DFT results

Q: What does DFT-LDA give for ordered SnS₀.₆Se₀.₄ (Immm, No. 71) (remark: doubtful: it includes the strain energy of another functional's geometry)?
A: The ΔHf is -0.44 eV per atom.

Task: estimate the DFT (r2SCAN) result for Pb1 Pd1 Y2 (P2₁/m, No. 11).
Answer: ΔHf -0.85 eV per atom

Task: estimate the MACE-MPA-0 (machine-learned potential) result for As1 H4 O8 P1 Tl2 (C2, No. 5).
Answer: ΔHf -1.52 eV per atom

Q: What does PBE0-1/3 give for Mg2AgCl5 (Cmcm)?
A: The lowest optical phonon frequency at Γ (imaginary shown as negative) is -32.06 cm^-1.

Q: What does DFT (PBEsol) give for lithium zinc arsenide (P6₃mc, No. 186)?
A: The B0 is 63 GPa.

Task: estimate the r²SCAN+SOC result for Au5Ag4Bi (P3m1) (remark: doubtful: it includes the strain energy of another functional's geometry).
Answer: ΔHf 0.14 eV per atom

Task: estimate the DFT (r2SCAN) result for Al3 Ta1 Ti2 (Cmmm, No. 65).
Answer: ΔHf -0.41 eV per atom

Q: What does optB88-vdW give for La1 Pt1 Si1 Sn1 (Cmcm, No. 63) (on the lattice of LaPtGeSi)?
A: The density of states within about 0.2 eV of the Fermi energy is 0.341 states/eV per atom.

Q: What does PET-OMat-S (machine-learned potential) give for Ge1 Pb4 Te5 (R3̄m, No. 166)?
A: The polycrystalline shear modulus in the Voigt-Reuss-Hill approximation is 19.88 GPa, the Hill-averaged Young's modulus is 50.83 GPa, the single-crystal elastic constant C11 is 62.91 GPa, the single-crystal elastic constant C12 is 19.22 GPa, the single-crystal elastic constant C13 is 31.42 GPa and the single-crystal elastic constant C33 is 54.70 GPa.

Task: estimate the GW (G0W0@r²SCAN) result for BaCu2Se2 (Pnma) (+3% biaxial strain in the (001) plane).
Answer: calculated E_gap 1.12 eV
As measured, unstrained BaCu2Se2 (Pnma) has a band gap of 1.63 eV (diffuse reflectance).

Task: estimate the DFT-LDA result for Co2 Mn1 Ta1 (P4/mmm, No. 123) (spins 120° spiral) (remark: doubtful).
Answer: max. atomic spin moment ms 1.053 μB and relative total energy (ferromagnetic start = 0) 25.37 meV per Mn atom

Task: estimate the DFT (r2SCAN) result for N4 Ti3 V2 (C2/m, No. 12).
Answer: a 9.761 Å, b lattice parameter 2.948 Å, lattice parameter c 7.378 Å, mass density 5.581 g cm⁻³, average nearest-neighbor distance 2.026 Å and conventional-cell β 122.3 degrees